Computed values

When RuZr2N3 [P-3m1] (on the lattice of TiZr2N3) is calculated with GGA-PBE, the density of states within about 0.2 eV of the Fermi level is 0.364 states/eV per atom. We ran PW91 on rhombohedral CdCuSSe [R3m] (remark: doubtful: it includes the strain energy of another functional's geometry) and found that its formation energy is -0.20 eV per atom. We ran HSE on MgHgZnS3 [P3m1] (-2.4% biaxial strain in the (0001) plane) and found that its calculated smallest direct gap is 1.954 eV. We ran GGA-PBE on a free-standing 2D crystal of Ta2NiSe5 (+3% biaxial strain in its plane) and found that its work function is 4.98 eV. We ran SevenNet-0 (machine-learned potential) on CoAl2 [P-3m1] and found that its shear modulus (Hill average) is 29.57 GPa, its Young's modulus (Hill average) is 83.93 GPa, its elastic constant C11 is 213.4 GPa, its elastic constant C12 is 152.0 GPa, its elastic constant C13 is 142.5 GPa and its elastic constant C33 is 262.6 GPa. We ran rigid-ion Morse (force field) on orthorhombic CaZn6O7 [Imm2] (remark: without LO-TO splitting) and found that its highest zone-center phonon frequency is 665 cm⁻¹. We ran PET-MAD-S 1.6 (machine-learned potential) on orthorhombic Na2CuP [Cmcm] (+1.2% uniaxial strain along [100]) and found that its volume is 19.5 Å³ per atom. When unstrained Na2CuP (Cmcm) is measured, the volume is 20.05 Å³/atom (diffraction). We ran vdW-DF-cx on tetragonal ScLuO3 [I4/mcm] and found that its volume is 13.1 Å³ per atom. We ran r2SCAN+D3(BJ) on NbW3S8 [Pmm2] (+1.2% biaxial strain in the (010) plane) and found that its density of states within about 0.4 eV of the Fermi level is 0.208 states/eV per atom, its energy relative to the unstrained cell is 4.649 meV/atom and its mean in-plane stress, positive in tension is 3.368 GPa. We ran rev-vdW-DF2 on hexagonal MoBiF [P-6m2] (on the lattice of MoSbF) and found that its density of states within about 0.2 eV of the Fermi level is 0.782 states/eV per atom, its spin polarisation near the Fermi level is 43.23 % and its largest spin moment on one atom is 1.769 μB. When monoclinic Ag3Cu5O4 [Cm] is calculated with vdW-DF-cx, the hole mass (harmonic mean over directions) is 0.673 m_e. We ran GGA-PBE on orthorhombic Mn2FeCo [Pmmm] (+0.5% biaxial strain in the (001) plane) and found that its calculated band gap is 0.00 eV. When monoclinic FeMnPtNi [P2/m] is calculated with GGA-PBE (remark: not the ground state), the calculated band gap is 0.00 eV. We ran HSE06@PBE on CdZnS2 [P3m1] (+2% uniaxial strain along [0001], other dimensions held) and found that its calculated smallest direct gap is 2.300 eV. We ran SevenNet-l3i5 (machine-learned potential) on orthorhombic BaSrRu2O6 [Amm2] (+0.5% biaxial strain in the (010) plane) and found that its volume is 13.2 Å³ per atom. When hexagonal V2NbN3 [P-6] is calculated with r²SCAN, the volume is 10.1 Å³ per atom. We ran r2SCAN+rVV10 on Mg3Tm [Pm-3m] and found that its density of states within about 0.2 eV of the Fermi level is 2.596 states/eV per atom, its mean Fermi velocity is 1.846 10⁵ m/s, its spin polarisation near the Fermi level is -73.39 % and its largest spin moment on one atom is 1.537 μB. When monoclinic Th2N2BrCl [P2_1/m] (+1.5% biaxial strain in the (001) plane) is calculated with GGA-PBEsol, the volume is 20.1 Å³ per atom. We ran GGA-PBEsol on monoclinic Pb3Ge5 [Pm] and found that its density of states within about 0.4 eV of the Fermi level is 0.197 states/eV per atom. We ran GGA-PBEsol on orthorhombic ordered Hf0.5Ti0.5Si2 [Amm2] (+2% uniaxial strain along [100]) and found that its longest distance from Hf to its first shell of neighbours is 2.937 Å and its mean transverse strain is -0.563 %. We ran GGA-PBE on monoclinic Au2InSb [P2_1/m] and found that its density is 11.32 g/cm³, its mean distance to the nearest neighbour is 2.838 Å, its lattice constant a is 5.654 Å, its lattice constant b is 5.771 Å, its lattice constant c is 5.753 Å and its β of the conventional cell is 99.86 °. When GdGa3O6 [Cm] (+1.2% biaxial strain in the (001) plane) is calculated with GGA-PBE, the lattice constant a is 13.06 Å, the lattice constant b is 3.307 Å, the lattice constant c is 6.078 Å, the density is 5.978 g/cm³, the mean distance to the nearest neighbour is 1.928 Å and the shortest distance from O to its first shell of neighbours is 1.832 Å. We ran GGA-PBE on cubic RbO4Cl [F-43m] (+1.2% biaxial strain in the (001) plane) and found that its mean electron effective mass is 0.59 electron masses. When MnPt4 [I4/mmm] is calculated with PET-OMat-S (machine-learned potential), the bulk modulus is 163 GPa. When hexagonal La2SnN2S2 [P-6m2] is calculated with GGA-PBEsol, the formation energy is -0.87 eV per atom. We ran SevenNet-0 (machine-learned potential) on rhombohedral NaScF4 [R-3m] and found that its volume is 12.7 Å³ per atom. In experiments on NaScF4 (P31), the volume is 12.50 Å³/atom (293 K, diffraction). We ran GGA-PBEsol on rhombohedral RbLiTa2O6 [R32] (at 5 GPa) and found that its lattice constant a is 5.488 Å, its lattice constant c is 13.74 Å, its density is 7.649 g/cm³, its mean distance to the nearest neighbour is 2.075 Å, its shortest distance from Rb to its first shell of neighbours is 2.622 Å and its longest distance from Rb to its first shell of neighbours is 2.866 Å. We ran optB88-vdW on rock-salt HfN [Fm-3m] and found that its elastic constant C44 is 118.3 GPa, its Poisson's ratio (Hill average) is 0.258, its longitudinal speed of sound in a polycrystal is 5.970 km/s, its transverse speed of sound in a polycrystal is 3.411 km/s and its elastic Debye temperature is 497.8 K. In the lab, it shows a C44 of 150 GPa (rock salt), a Poisson's ratio of 0.28 (sound velocity) and a Debye temperature of 421 K (B1, calorimetric, computed per mole of metal atoms only, low-temperature specific heat). We ran GGA-PBE on MgZnSe2 [P3m1] (remark: without LO-TO splitting) and found that its highest zone-center phonon frequency is 282 cm⁻¹. When monoclinic In2Ga2N3As [Pm] (+0.75% uniaxial strain along [100]) is calculated with GFN1-xTB (tight binding), the volume is 17.0 Å³ per atom. When stannite Cu2ZnSnS4 is calculated with GGA-PBE, the energy relative to the Pmn21 structure is -6.44 meV/atom. We ran DFT-LDA on monoclinic Ti3S2Se2Te2 [C2/m] (on the lattice of Hf3S2Se2Te2) (remark: doubtful) and found that its density of states within about 0.2 eV of the Fermi level is 0.355 states/eV per atom.